We ran MN12-L on WSe2O [P4/mmm] and found that its density of electronic states g(E) within roughly 0.4 eV on either side of the Fermi level is 0.324 states/eV per atom.
When cooperite (platinum monosulfide) (under uniaxial strain of -1.5% in the [100] direction, other dimensions fixed) is calculated with revTPSS, the computed direct gap Eg,dir is 0.526 eV. When unstrained PtS (P42/mmc) is measured, the optical gap is 1.4 eV (at an unstated temperature, by diffuse reflectance).